{"formula": "MnIrTe", "sg": "F-43m", "xc": "LDA", "remark": "without LO-TO splitting", "top zone-centre optical mode [cm-1]": 189}
{"formula": "CdHg2Zn2Se5", "sg": "I-4m2", "xc": "PET-OMAD-S (machine-learned potential)", "remark": "without LO-TO splitting", "top zone-centre optical mode [cm-1]": 213}
{"formula": "Cd2ZnSeTe2", "sg": "C222", "xc": "PET-OMAD-S (machine-learned potential)", "remark": "without LO-TO splitting", "top zone-centre optical mode [cm-1]": 197}
{"formula": "NH4At", "sg": "Imm2", "case": "+1% biaxial strain in the (001) plane", "xc": "GGA-PBEsol", "remark": "without LO-TO splitting", "top zone-centre optical mode [cm-1]": 3266}
{"formula": "AlN", "sg": "R3m", "observed": "AlN (F-43m): highest zone-centre phonon = 646 cm⁻¹ (film, infrared spectroscopic ellipsometry)", "xc": "r²SCAN", "remark": "without LO-TO splitting", "top zone-centre optical mode [cm-1]": 876}
{"formula": "half-Heusler HfPtPb", "sg": "F-43m", "xc": "GGA-PBEsol", "remark": "without LO-TO splitting", "top zone-centre optical mode [cm-1]": 154}
{"formula": "W2Rh", "sg": "Fd-3m", "xc": "SevenNet-l3i5 (machine-learned potential)", "remark": "without LO-TO splitting", "top zone-centre optical mode [cm-1]": 386}
{"formula": "TiCuAl2", "sg": "R3m", "xc": "HSE", "remark": "without LO-TO splitting", "top zone-centre optical mode [cm-1]": 328}
{"formula": "Cu2CdGeSe3Te", "sg": "Cm", "case": "+1% uniaxial strain along [010]", "xc": "r²SCAN", "remark": "without LO-TO splitting", "top zone-centre optical mode [cm-1]": 253}
{"formula": "NiAs-type ScTe", "sg": "P63/mmc", "xc": "GGA-PBEsol", "remark": "without LO-TO splitting", "top zone-centre optical mode [cm-1]": 228}
{"formula": "Sc2SnSb", "sg": "R-3m", "case": "on the lattice of Sc2SnAs", "xc": "r²SCAN", "remark": "without LO-TO splitting", "top zone-centre optical mode [cm-1]": 289}
{"formula": "K2MgGeSe4", "sg": "I-42m", "case": "+2.4% biaxial strain in the (110) plane", "xc": "GGA-PBEsol", "remark": "without LO-TO splitting", "top zone-centre optical mode [cm-1]": 292}
{"formula": "AgCu2AsTe4", "sg": "I-42m", "case": "-0.8% biaxial strain in the (001) plane", "xc": "PET-OMAD-S (machine-learned potential)", "remark": "without LO-TO splitting", "top zone-centre optical mode [cm-1]": 198}
{"formula": "Mn3Ga", "sg": "Fm-3m", "xc": "MACE-MPA-0 (machine-learned potential)", "remark": "not the ground state; without LO-TO splitting", "top zone-centre optical mode [cm-1]": 224}
{"formula": "In2AsN", "sg": "P4/mmm", "case": "at 6 GPa", "xc": "PET-OMat-S (machine-learned potential)", "remark": "without LO-TO splitting", "top zone-centre optical mode [cm-1]": 268}
{"formula": "Ti2BTe", "sg": "R-3m", "case": "on the lattice of Hf2BTe", "xc": "r²SCAN", "remark": "without LO-TO splitting", "top zone-centre optical mode [cm-1]": 453}
{"formula": "Ga3AlAs2Sb2", "sg": "P3m1", "case": "-3% biaxial strain in the (11-20) plane, other dimensions held", "xc": "GGA-PBEsol", "remark": "without LO-TO splitting", "top zone-centre optical mode [cm-1]": 369}
{"formula": "GeH3Cl", "sg": "Cmc2_1", "case": "at 6 GPa", "xc": "LDA", "remark": "without LO-TO splitting", "top zone-centre optical mode [cm-1]": 2201}
{"formula": "AuAgAl2", "sg": "P4/mmm", "xc": "PET-OMat-S (machine-learned potential)", "remark": "without LO-TO splitting", "top zone-centre optical mode [cm-1]": 312}
{"formula": "TaIr", "sg": "P4/mmm", "xc": "r²SCAN", "remark": "without LO-TO splitting", "top zone-centre optical mode [cm-1]": 177}
{"formula": "Mo3IrRuAl3", "sg": "P3m1", "xc": "PET-OMAD-S (machine-learned potential)", "remark": "without LO-TO splitting", "top zone-centre optical mode [cm-1]": 387}
{"formula": "SrCaCu2Si2", "sg": "P4mm", "xc": "PET-OMat-S (machine-learned potential)", "remark": "without LO-TO splitting", "top zone-centre optical mode [cm-1]": 277}
{"formula": "Ir2Cu2Pd", "sg": "R-3m", "xc": "PET-OMat-S (machine-learned potential)", "remark": "without LO-TO splitting", "top zone-centre optical mode [cm-1]": 236}
{"formula": "Li3TaSe2Te2", "sg": "Cmm2", "case": "+1.5% uniaxial strain along [010], other dimensions held", "xc": "GGA-PBEsol", "remark": "without LO-TO splitting", "top zone-centre optical mode [cm-1]": 379}